Ti4NiCu3Al4 (Pm) (-1.5% (001) biaxial strain) was studied in DFT (PBE), where its unit-cell parameter a equals 4.900 Å, its lattice parameter b equals 7.946 Å, its unit cell dimension c equals 5.003 Å, its ρ_calc equals 5.301 g/cm³, its average nearest-neighbor distance ⟨d_NN⟩ equals 2.523 Å and its minimum distance from Cu to its nearest neighbors equals 2.371 Å.

Within DFT (PBEsol), CaMnSSe (Cm) (ε_[100] = -0.8%, uniaxial) is found to have a unit-cell parameter a of 6.714 Å, a lattice parameter b of 3.888 Å, a unit cell dimension c of 6.681 Å, a ρ_calc of 4.171 g/cm³, an average nearest-neighbor distance ⟨d_NN⟩ of 2.667 Å and a minimum distance from Se to its nearest neighbors of 2.675 Å.

SrRuO3 (C2/m) was studied in DFT (PBE), where its unit-cell parameter a equals 9.720 Å, its lattice parameter b equals 5.612 Å, its unit cell dimension c equals 7.896 Å, its ρ_calc equals 5.981 g/cm³, its average nearest-neighbor distance ⟨d_NN⟩ equals 2.150 Å and its β (conventional cell) equals 113.7 deg. As measured, SrRuO3 (orthorhombic perovskite, Pnma) has a density of 6.518 g/cm³.

Pb2TiSnO6 (P4/mmm) (at 9 GPa) was studied in DFT (PBE), where its unit-cell parameter a equals 3.991 Å, its unit cell dimension c equals 7.932 Å, its ρ_calc equals 8.899 g/cm³, its average nearest-neighbor distance ⟨d_NN⟩ equals 2.123 Å, its minimum distance from Pb to its nearest neighbors equals 2.761 Å and its longest Pb bond length in the first coordination shell equals 2.866 Å.

Within r2SCAN meta-GGA, calcite LuBO3 (R-3c) (+1% (0001) biaxial strain) is found to have a unit-cell parameter a of 4.977 Å, a unit cell dimension c of 15.98 Å, a ρ_calc of 6.795 g/cm³, an average nearest-neighbor distance ⟨d_NN⟩ of 1.557 Å, a minimum distance from O to its nearest neighbors of 1.384 Å and a longest O bond length in the first coordination shell of 1.384 Å. When unstrained LuBO3 (calcite type, R-3c) is measured, a = 4.913, c = 16.214 Å. When unstrained LuBO3 (phase not stated) is measured, the density is 6.9 g/cm³.

Within PBE+U, Sr5Fe2V3O14 (P-3m1) is found to have a unit-cell parameter a of 5.780 Å and a unit cell dimension c of 11.71 Å.

Within DFT (PBEsol), ordered FeGe0.25Si0.75 (R3) is found to have a unit-cell parameter a of 6.299 Å, a unit cell dimension c of 7.781 Å, a ρ_calc of 7.085 g/cm³, an average nearest-neighbor distance ⟨d_NN⟩ of 2.290 Å, a minimum distance from Fe to its nearest neighbors of 2.281 Å and a longest Fe bond length in the first coordination shell of 2.764 Å.

Within DFT (PBEsol), Ge3Si (R3m) (+2.4% biaxial strain in the (11-20) plane) is found to have a unit-cell parameter a of 4.038 Å, a unit cell dimension c of 19.92 Å, a ρ_calc of 4.436 g/cm³, an average nearest-neighbor distance ⟨d_NN⟩ of 2.447 Å, a minimum distance from Si to its nearest neighbors of 2.439 Å and a longest Si bond length in the first coordination shell of 2.470 Å.

Within r2SCAN meta-GGA, Ta4BC (I422) is found to have a unit-cell parameter a of 5.669 Å, a unit cell dimension c of 4.940 Å, a ρ_calc of 15.62 g/cm³, an average nearest-neighbor distance ⟨d_NN⟩ of 2.441 Å, a minimum distance from C to its nearest neighbors of 2.441 Å and a longest C bond length in the first coordination shell of 2.470 Å.

Within DFT (PBEsol), Ag2PdO2 (Immm) is found to have a unit-cell parameter a of 2.984 Å, a lattice parameter b of 4.505 Å, a unit cell dimension c of 9.911 Å, a ρ_calc of 8.829 g/cm³ and an average nearest-neighbor distance ⟨d_NN⟩ of 2.128 Å. In experiments on it, a = 3.008 Å (X-ray powder diffraction, on the paper's own axes).

Within DFT (PBEsol), PdNi2Si6 (I4/mmm) (external pressure of 4.5 GPa) is found to have a unit-cell parameter a of 3.794 Å, a unit cell dimension c of 16.98 Å, a ρ_calc of 5.330 g/cm³ and an average nearest-neighbor distance ⟨d_NN⟩ of 2.338 Å.

Within DFT (PBE), Zr3Mo3Bi2 (R32) (-3% biaxial strain in the (0001) plane) is found to have a unit-cell parameter a of 7.432 Å, a unit cell dimension c of 9.758 Å, a ρ_calc of 10.46 g/cm³, an average nearest-neighbor distance ⟨d_NN⟩ of 2.759 Å, a minimum distance from Bi to its nearest neighbors of 2.957 Å and a longest Bi bond length in the first coordination shell of 3.051 Å.